DFT results

With r2SCAN+U, we obtain for triclinic Cs₃Mo₃(PO₄)(SO₄)₅ [P1, triclinic] (remark: the magnetic order is undecided) a maximum on-site magnetic moment of 1.70 μB, a magnetisation μ_0M of 0.16 T and an energy advantage of parallel spin alignment over the best alternative arrangement of 0.0 meV per magnetic atom. Calculations on triclinic GdHf₆NbO₁₆ [P1, triclinic] with r2SCAN (remark: the magnetic order is undecided) yield a maximum on-site magnetic moment of 6.84 μB, a magnetisation μ_0M of 0.29 T and an energy advantage of parallel spin alignment over the best alternative arrangement of 0.0 meV per magnetic atom. With HSE06, we obtain for trigonal Gd₂UO₆ [P3̄m1, trigonal] a maximum on-site magnetic moment of 6.87 μB, a magnetisation μ_0M of 0.00 T and an energy advantage of parallel spin alignment over the best alternative arrangement of -2 meV per magnetic atom. Calculations on Rb5Ti8O18 [Pm] with r2SCAN (remark: the magnetic order is undecided) yield a maximum on-site magnetic moment of 0.17 μB, a magnetisation μ_0M of 0.01 T, a magnitude of the spin polarization at the Fermi level of 41 % and an energy advantage of parallel spin alignment over the best alternative arrangement of -3 meV per magnetic atom. With r2SCAN, we obtain for tetragonal Ba₆CaNi₂W₃O₁₈ [I4/m, tetragonal] a maximum on-site magnetic moment of 1.67 μB, a magnetisation μ_0M of 0.00 T and an energy advantage of parallel spin alignment over the best alternative arrangement of -15 meV per magnetic atom. With r2SCAN, we obtain for trigonal Ti₂Fe₃Zn [P3̄m1, trigonal] a maximum on-site magnetic moment of 2.48 μB, a magnetisation μ_0M of 0.58 T and a magnitude of the spin polarization at the Fermi level of 25 %. With r2SCAN+U+rVV10, we obtain for monoclinic CuP₂O₆ [P2/c, monoclinic] a maximum on-site magnetic moment of 0.76 μB, a magnetisation μ_0M of 0.00 T and an energy advantage of parallel spin alignment over the best alternative arrangement of -2 meV per magnetic atom. With r2SCAN, we obtain for tetragonal Nb₅Au₂Zn [P4/mmm, tetragonal] (remark: the magnetic order is undecided) a maximum on-site magnetic moment of 0.27 μB, a magnetisation μ_0M of 0.04 T, a magnitude of the spin polarization at the Fermi level of 16 % and an energy advantage of parallel spin alignment over the best alternative arrangement of 4 meV per magnetic atom. Calculations on hexagonal Ba₃NiNb₂O₉ [P6₃/mmc, hexagonal] with PBEsol yield a maximum on-site magnetic moment of 1.55 μB, a magnetisation μ_0M of 0.00 T and an energy advantage of parallel spin alignment over the best alternative arrangement of -2 meV per magnetic atom. In the lab, Ba3NiNb2O9 (P-3m1) shows a saturation moment per atom of 0.1467 μB (polycrystal, in a saturating field, 1.4 K, high-field DC magnetization). In the lab, Ba3NiNb2O9 (P-3m1) shows an ordered moment of 1.81 μB (for Ni, 2 K, neutron powder diffraction). Calculations on trigonal MnZn₂P₂ [P3̄m1, trigonal] with r2SCAN yield a maximum on-site magnetic moment of 4.35 μB, a magnetisation μ_0M of 0.00 T and an energy advantage of parallel spin alignment over the best alternative arrangement of -34 meV per magnetic atom. With r2SCAN, we obtain for tetragonal CrNb₅O₆ [P4/mmm, tetragonal] a maximum on-site magnetic moment of 2.51 μB, a magnetisation μ_0M of 0.00 T, a magnitude of the spin polarization at the Fermi level of 0.00 % and an energy advantage of parallel spin alignment over the best alternative arrangement of -168 meV per magnetic atom. With r2SCAN, we obtain for tetragonal ordered Co₃Ge₀.₄Si₀.₆ [I4/mmm, tetragonal] a maximum on-site magnetic moment of 1.96 μB, a magnetisation μ_0M of 1.15 T, a magnitude of the spin polarization at the Fermi level of 44 % and an energy advantage of parallel spin alignment over the best alternative arrangement of 59 meV per magnetic atom. With r2SCAN, we obtain for monoclinic V₁₇Fe₃Sb₁₆ [P2, monoclinic] a maximum on-site magnetic moment of 3.00 μB, a magnetisation μ_0M of 0.00 T and a magnitude of the spin polarization at the Fermi level of 0.00 %. Calculations on orthorhombic Mo₃Ge₂N₂ [Pbcm, orthorhombic] with r2SCAN yield a maximum on-site magnetic moment of 0.32 μB, a magnetisation μ_0M of 0.03 T, a magnitude of the spin polarization at the Fermi level of 8 % and an energy advantage of parallel spin alignment over the best alternative arrangement of 468.8 meV per magnetic atom. With r2SCAN, we obtain for ScCuAl2 [P4/mmm] a maximum on-site magnetic moment of 0.39 μB, a magnetisation μ_0M of 0.00 T, a magnitude of the spin polarization at the Fermi level of 0.00 % and an energy advantage of parallel spin alignment over the best alternative arrangement of -4 meV per magnetic atom. Calculations on triclinic Mg₈Hg₂₂BeRhSe₃₂ [P1, triclinic] with r2SCAN+rVV10 yield a maximum on-site magnetic moment of 1.62 μB, a magnetisation μ_0M of 0.00 T and an energy advantage of parallel spin alignment over the best alternative arrangement of -6 meV per magnetic atom. Calculations on monoclinic CaZr₄O₄ [P2/m, monoclinic] with r2SCAN (remark: the magnetic order is undecided) yield a maximum on-site magnetic moment of 0.08 μB, a magnetisation μ_0M of 0.08 T and a magnitude of the spin polarization at the Fermi level of 21 %. With r2SCAN, we obtain for monoclinic Ag₃As₂O₇ [P2₁/c, monoclinic] a maximum on-site magnetic moment of 0.26 μB, a magnetisation μ_0M of 0.07 T, a magnitude of the spin polarization at the Fermi level of 98 % and an energy advantage of parallel spin alignment over the best alternative arrangement of 8 meV per magnetic atom. With r2SCAN+rVV10, we obtain for monoclinic Pb₅Bi₂₁MnThTe₂₀Se₄S₄ [Cm, monoclinic] (remark: the magnetic order is undecided) a maximum on-site magnetic moment of 4.49 μB, a magnetisation μ_0M of 0.03 T, a magnitude of the spin polarization at the Fermi level of 2 % and an energy advantage of parallel spin alignment over the best alternative arrangement of 0.0 meV per magnetic atom. Calculations on HgGe7V16O48 [P-1] with r2SCAN+U (remark: the magnetic order is undecided) yield a maximum on-site magnetic moment of 0.81 μB, a magnetisation μ_0M of 0.22 T and an energy advantage of parallel spin alignment over the best alternative arrangement of 0.0 meV per magnetic atom. Calculations on Cu4NiGa3Te8 [P-4] with r2SCAN yield a maximum on-site magnetic moment of 1.04 μB, a magnetisation μ_0M of 0.00 T, a magnitude of the spin polarization at the Fermi level of 0.00 % and an energy advantage of parallel spin alignment over the best alternative arrangement of -29 meV per magnetic atom. With r2SCAN, we obtain for tetragonal ScMn₂N [P4/nmm, tetragonal] a maximum on-site magnetic moment of 3.53 μB, a magnetisation μ_0M of 0.01 T, a magnitude of the spin polarization at the Fermi level of 8 % and an energy advantage of parallel spin alignment over the best alternative arrangement of -217 meV per magnetic atom. With r2SCAN, we obtain for tetragonal TiAlSn [P4/nmm, tetragonal] (remark: the magnetic order is undecided) a maximum on-site magnetic moment of 0.11 μB, a magnetisation μ_0M of 0.03 T, a magnitude of the spin polarization at the Fermi level of 16 % and an energy advantage of parallel spin alignment over the best alternative arrangement of 0.0 meV per magnetic atom. With r2SCAN+U, we obtain for tetragonal Cu₇NiO₈ [P4/mmm, tetragonal] a maximum on-site magnetic moment of 1.64 μB, a magnetisation μ_0M of 0.00 T, a magnitude of the spin polarization at the Fermi level of 0.00 % and an energy advantage of parallel spin alignment over the best alternative arrangement of -86 meV per magnetic atom.